DFT results

With r2SCAN, we obtain for HfZrTi2Si2Ge2 (space group Pm) (-2% biaxial strain in the (100) plane) a mean density of states in a window of roughly ±0.4 eV centred on EF of 0.349 states/eV per atom, a strain energy per atom of 11.59 meV per atom and an average of the two in-plane principal stresses (tension taken as positive) of -5.560 GPa.
With PBE, we obtain for DyNi₉P₂ (space group I4₁/amd, #141) a formation energy per atom of -0.46 eV/atom.
Calculations on MnCoPtNi (space group Pmm2, #25) (biaxial ε∥ = +0.5%, (100) plane) with TPSS yield a magnetic moment per atom of 1.55 μB/atom.
With PBEsol, we obtain for LaSbAl₂O₆ (space group I4̄2m, #121) a computed energy gap of 1.73 eV.
Calculations on BaCr₂O₅ (space group C2/m, #12) with PBE+U yield a magnetic moment per atom of 0.50 μB/atom.
With PBEsol, we obtain for Hf₂SnGeO₈ (space group Cmmm, #65) (biaxial ε∥ = +0.75%, (010) plane) a computed energy gap of 1.80 eV.
Calculations on barium chloride (BaCl₂) (space group P3̄m1, #164) with PBE+D3(BJ) yield a VRH shear modulus G of 5.94 GPa, a modulus of elasticity (Hill average) of 15.65 GPa, a total energy with respect to the P6̄2m structure of 136.1 meV per atom and a Poisson's ratio (Hill) of 0.316.
Calculations on beta-antimony tetroxide (space group C2/c, #15) with MACE-MPA-0 (machine-learned potential) yield a formation energy per atom of -1.55 eV/atom. As measured, Sb2O4 (orthorhombic, Pna21) has a formation enthalpy of -214 kcal/mol, or -1.55 eV/atom (298 K).
Calculations on rock-salt PbSe (space group Fm-3m) with SCAN yield a cell volume per atom of 29.2 Å^3/atom. As measured, PbSe (Fm-3m) has a volume of 28.45 Å³/atom (120 K, diffraction).
With SevenNet-0 (machine-learned potential), we obtain for SnGeO4 (space group Cmmm) (+2.25% shear strain between [010] and [001]) a min. optical phonon freq. at Γ (imag. as negative) of 131.6 cm^-1.
Calculations on CoNiSi₄ (space group P4/mmm, #123) (biaxial ε∥ = -1.5%, (001) plane) with PBEsol yield a lattice strain Δd/d0 of the (001) planes of 1.847 %.
With PBE, we obtain for SrMnIn2 (space group P4/nmm) (on the lattice of SrMnBi2) a mean density of states in a window of roughly ±0.2 eV centred on EF of 0.934 states/eV per atom and a maximum atom-resolved spin moment of 3.515 μ_B.